First-principles data

tetragonal intermetallic TiWRu2 (P4/mmm, tetragonal); LDA (remark: doubtful: it includes the strain energy of another functional's geometry); formation energy per atom: -0.27 eV atom⁻¹
hexagonal close-packed lutecium; GGA-PBEsol; V/N: 27.3 Å^3/atom [measured: volume = 29.69 Å³/atom (diffraction)]
rhombohedral HfZrCN (R3m, rhombohedral), -1% (0001) biaxial strain; GGA-PBE; strain along the (0001) plane normal: 0.590 %
hexagonal sodium strontium tin oxide Na2SrSnO4 (P-6m2, hexagonal), under uniaxial strain of +0.8% in the [0001] direction; GGA-PBE (remark: doubtful); directional harmonic mean hole mass ⟨1/m_h*⟩⁻¹: 2.890 m_0
rhombohedral BST 50/50 (R3m, rhombohedral); r²SCAN; formation energy per atom: -3.43 eV atom⁻¹
SnCuO2, sheet; LDA (remark: without LO-TO splitting); highest-frequency Γ mode without LO–TO splitting: 611 1/cm
rhombohedral Mg4SnSe4Te (R3m, rhombohedral); rev-vdW-DF2; crystal density: 4.763 g/cm3; ⟨d_NN⟩: 2.797 angstrom; unit cell dimension a: 3.998 angstrom; c: 49.83 angstrom; average distance from the Mg site to its 3 nearest neighbors: 2.754 angstrom
monoclinic Al2B4N3P3 (Cm, monoclinic), under biaxial strain of -3% in the (001) plane, other dimensions fixed; LDA; density of states within about 0.4 eV of the Fermi energy: 0.089 states/eV per atom
orthorhombic intermetallic CaLi2 (Imma, orthorhombic); WC; calculated band gap E_g: 0.00 eV
HfZrSe4 (C2/m); HSE06@PBE (remark: doubtful: the step to a band edge, which was taken from another method's bands, may not hold here); calculated minimum vertical band gap: 0.944 eV
InAl3O6 (Cm); HSE06@PBE; calculated band gap E_g: 4.79 eV
triclinic Si2As3PO14 (P1, triclinic), +2% (001) biaxial strain; PET-OMAD-S (machine-learned potential); V/N: 10.8 Å^3/atom